First-principles data

## CSi6Sn (space group Pm), (100) in-plane biaxial strain of -2.25%, no out-of-plane cell relaxation
DFT-PBEsol results
remark: doubtful
minimum optical phonon frequency ω_min at the Γ point (imaginary modes negative): 26.80 cm^-1

## Mo2Ti3 (space group R-3m), (0001) in-plane biaxial strain of +2%, no out-of-plane cell relaxation
DFT-HSE06 results
calculated E_gap: 0.00 eV

## AlC2Ga3La2Mn4 (space group I4mm)
MACE-MPA-0 (machine-learned potential) results
isotropic aggregate VS: 3.186 km s⁻¹
elastic-constant Debye temperature TD: 422.5 K

## Nb6PdGa (space group Pm-3)
DFT-PBEsol results
average volume per atom: 16.8 Å³ per atom

## wurtzite AlN (space group P63mc), -3.6% biaxial strain in the (10-10) plane
DFT-PBEsol results
remark: without LO-TO splitting
ω_max(Γ): 755 cm^-1
observed: AlN (F-43m): highest zone-centre phonon = 646 cm⁻¹ (film, infrared spectroscopic ellipsometry)

## Br3ClRb4 (space group Pm-3m), uniaxial strain ε = -2.4% along [110]
PET-MAD-S 1.6+D3(BJ) (machine-learned potential) results
average volume per atom: 39.0 Å³ per atom

## Mg2SSe3Zn2 (space group R3m)
DFT-HSE06 results
calculated E_gap: 2.74 eV

## WMoAl10 (space group P312)
DFT-HSE06 results
density of states N(E) averaged over approximately EF ± 0.4 eV: 0.140 states/eV per atom

## stannite Cu2HgSiTe4 (space group I-42m)
PET-OMAD-S (machine-learned potential) results
Tr(κL)/3 at room temperature: 2.145 W m⁻¹ K⁻¹
lattice thermal conductivity perpendicular to the c axis at room temperature: 2.301 W m⁻¹ K⁻¹
lattice thermal conductivity in the c direction at room temperature: 1.833 W m⁻¹ K⁻¹
average lattice thermal conductivity of the isotopically pure crystal at room temperature: 2.162 W m⁻¹ K⁻¹

## GePtZr (space group P63mc)
DFT-PBEsol results
remark: without LO-TO splitting
ω_max(Γ): 231 cm^-1

## BGaInP3 (space group P63mc)
PET-MAD-S 1.6 (machine-learned potential) results
formation enthalpy: -0.12 eV atom⁻¹

## Ge3SiTiW (space group Cm)
DFT-PBEsol results
density of states N(E) averaged over approximately EF ± 0.2 eV: 0.324 states/eV per atom
isotropic shear modulus μ (Hill approximation): 128.6 GPa
aggregate Young's modulus Y (VRH): 303.9 GPa
unscreened plasma energy averaged over polarisation directions: 4.786 eV
ρ × λ (directional average): 14.67 10⁻¹⁶ Ω m²
ν (Hill average): 0.182